AuSbS₂ (C2/m, monoclinic) by PBE => formation energy 0.00 eV per atom
Ga₂NP (P3m1, trigonal), (0001) in-plane biaxial strain of -1.5% by PBEsol => total energy per atom referenced to zero strain 4.970 meV atom⁻¹, average in-plane stress (tensile positive) -3.486 GPa
Ru3AuAlB7 (Pm) by PBEsol => DOS near E_F (about ±0.4 eV) 0.275 states/eV per atom
InF₃ (Pm3̄m, cubic) by GW (G₀W₀@PBE) => calculated smallest direct gap 8.159 eV; vs experimental value: InF3 (R-3c): band gap = 8.2 eV
KLaZr₂O₆ (Pmma, orthorhombic), (001) in-plane biaxial strain of +1.5% by HSE06@PBE => calculated smallest direct gap 5.268 eV
TaNb₂N₃ (I4/mmm, tetragonal) by PBE => DOS near E_F (about ±0.2 eV) 0.436 states/eV per atom
CdZnSSe (P3m1, trigonal), same cell size and shape as MgZnSSe by rSCAN => electron band mass 0.15 m_e
B2 RuZr (Pm-3m) by PET-OMat-S (machine-learned potential) => bulk modulus K 180 GPa
c-Zr₃N₄ (I4̄3d, cubic) by PET-OMat-S (machine-learned potential) => volume per atom 11.2 Å³/atom; vs experimental value: volume = 10.94 Å³/atom (diffraction)
BaAl₂B₂O₇ (R32, rhombohedral), (0001) in-plane biaxial strain of +3%, no out-of-plane cell relaxation by PBEsol => ε_s 7.4
HfMnP (P4/nmm) by PBE => crystal density 10.13 g/cc, average nearest-neighbor distance ⟨d_NN⟩ 2.481 angstrom, lattice constant a 3.631 angstrom, lattice parameter c 6.579 angstrom, Hf-site bond length averaged over the 9 nearest neighbours 2.789 angstrom
ordered Hf₀.₅Zr₀.₅ (P6̄m2, hexagonal), at 3 gigapascals by PBEsol => volume per atom 21.5 Å³/atom
InAl4P5 (R3m), +1% uniaxial strain along [0001] by PBEsol => electron band mass 0.33 m_e
RuCoNiAl₆ (P3̄m1, trigonal), P3̄m1 atomic arrangement with 0% mixed pairs by PET-OMat-S (machine-learned potential) => volume per atom 15.7 Å³/atom
SnMgTe2 (R-3m) by PBEsol => volume per atom 28.7 Å³/atom
cubic CaTiO₃ by PBE => formation energy -3.08 eV per atom; vs experimental value: CaTiO3 (Pnma): formation enthalpy = -1660.6 kJ/mol (298 K)
MnPS₃ (C2/m, monoclinic), (001) in-plane biaxial strain of +1.6% by TASK => maximum local spin moment 4.438 Bohr magnetons; vs experimental value: unstrained MnPS3 (monoclinic layered, antiferromagnetic, C2/m): ordered moment = 4.43 μB (for Mn, neutron powder diffraction)
CoCuAl (Pm), at 7.5 GPa by PBE => calculated energy band gap 0.00 eV
Sr₂CuFe₂O₅ (Immm, orthorhombic) by PBE+U => net magnetic moment μ 0.00 μ_B/atom
MgCu2-type BaPd₂, (001) in-plane biaxial strain of +1.6% by PBE+rVV10L (remark: doubtful) => DOS near E_F (about ±0.2 eV) 0.227 states/eV per atom
YAlN₂ (C2/m, monoclinic) by PBE => elastic-constant Debye temperature T_D 512.8 K
La2Co3Cu3 (Pmmm), -2.4% biaxial strain in the (001) plane by LDA => volume per atom 14.3 Å³/atom
NiAs-type NiSe by PBE => formation energy -0.24 eV per atom; vs experimental value: NiSe (phase not stated): formation enthalpy = -14.1 kcal/mol, or -0.306 eV/atom (298 K)
CsPbSnI₅ (Fmmm, orthorhombic) by PBE (remark: doubtful) => electron band mass 0.34 m_e